{"formula": "Sn₂PtSe₆", "sg": "P3̄1m", "case": "(0001) in-plane biaxial strain of -0.75%", "xc": "LDA (VWN)", "calculated smallest direct gap [eV]": 0.957}
{"formula": "ScV5", "sg": "Cmmm", "xc": "DFT-PBEsol", "volume [Å³/atom]": 14.3}
{"formula": "ordered Sn₀.₇₅Si₀.₂₅O₂", "sg": "R3̄", "xc": "optB86b-vdW", "calculated smallest direct gap [eV]": 1.538}
{"formula": "Sr₂NiCu", "sg": "R3m", "xc": "MACE-MPA-0 (machine-learned potential)", "elastic constant C44 [GPa]": 7.77, "Poisson's ratio (Hill average)": 0.286, "longitudinal speed of sound in a polycrystal [km/s]": 3.277, "transverse speed of sound in a polycrystal [km/s]": 1.793, "elastic Debye temperature [K]": 190.3}
{"formula": "MgTe", "sg": "P4₂/mnm", "case": "at 1.5 GPa", "xc": "GW (G0W0 from r2SCAN)", "calculated band gap [eV]": 4.20, "expt.": "MgTe (F-43m) at ambient pressure: band gap 3.6 eV"}
{"formula": "TiSnTaSe₆", "sg": "P3m1", "case": "(101̄0) in-plane biaxial strain of -1%", "xc": "rVV10", "calculated band gap [eV]": 0.00}
{"formula": "Be₃ZnSe₄", "sg": "P4̄3m", "case": "at 10 GPa", "xc": "DFT-HSE06", "calculated band gap [eV]": 3.32}
{"formula": "La₂PtCu", "sg": "Amm2", "case": "(100) in-plane biaxial strain of -1.2%", "xc": "LAK", "density of states within about 0.2 eV of the Fermi level [states/eV per atom]": 0.872, "mean Fermi velocity [10⁵ m/s]": 3.929}